MnMg2PI3 (space group #25) | r2SCAN | mean atomic volume: 33.4 Å³/atom
MgAl2O7B2 (space group #163) | HSE06 | mean atomic volume: 11.6 Å³/atom
Pb3Rb (space group #194) | r2SCAN | mean atomic volume: 38.5 Å³/atom
SiF4 (space group I-43m) | rev-vdW-DF2 | mean atomic volume: 16.1 Å³/atom [experimental value: volume = 15.83 Å³/atom (diffraction)]
RhMnSi (space group #46) | r2SCAN | mean atomic volume: 13.7 Å³/atom
Sr3ICl5 (space group #160) | HSE06+D3 | mean atomic volume: 30.2 Å³/atom
chalcopyrite CuGaS2 (space group I-42d) | r2SCAN | mean atomic volume: 18.6 Å³/atom [experimental value: volume = 18.75 Å³/atom (diffraction)]
FeCsP (space group #129) | r2SCAN | mean atomic volume: 33.2 Å³/atom
HfPbTl2Se4 (space group #15) | r2SCAN | mean atomic volume: 28.7 Å³/atom [experimental value: volume = 27.82 Å³/atom (296 K, diffraction)]
Al2MgH8 (space group #3) | vdW-DF-cx | mean atomic volume: 9.3 Å³/atom
TiTe2O6 (space group #4) | r2SCAN | mean atomic volume: 14.6 Å³/atom
V3AgO7 (space group #5) | PBE | mean atomic volume: 12.9 Å³/atom
KIO2F2 (space group Pca21) | PBE0 | mean atomic volume: 18.3 Å³/atom [experimental value: volume = 17.53 Å³/atom (diffraction)]
TiBrCl2 (space group Cmcm) | r2SCAN+U+rVV10 | mean atomic volume: 26.1 Å³/atom
Hf2N2S (space group P-3m1) | HSE06 | mean atomic volume: 14.2 Å³/atom
AlYO3 perovskite | HSE06 | mean atomic volume: 10.1 Å³/atom [experimental value: AlYO3 (P63/mmc): volume = 12.34 Å³/atom (diffraction)]
Mn7Li6O16 (space group #12) | r2SCAN+U | mean atomic volume: 10.0 Å³/atom
Ho5CaIO12 (space group #1) | PBE | mean atomic volume: 13.9 Å³/atom
PbTlNi3S2 (space group #166) | r2SCAN+rVV10 | mean atomic volume: 17.0 Å³/atom
NbHf2O6Br (space group #1) | r2SCAN+rVV10 | mean atomic volume: 15.3 Å³/atom
AlHgPd6 (space group #123) | r2SCAN | mean atomic volume: 15.4 Å³/atom
Cr2Mn2NiO8 (space group #1) | r2SCAN | mean atomic volume: 9.5 Å³/atom
ScCaCs2I6 (space group #44) | r2SCAN+rVV10 | mean atomic volume: 42.3 Å³/atom
Sc2NaCsS4 (space group #166) | r2SCAN+rVV10 | mean atomic volume: 22.7 Å³/atom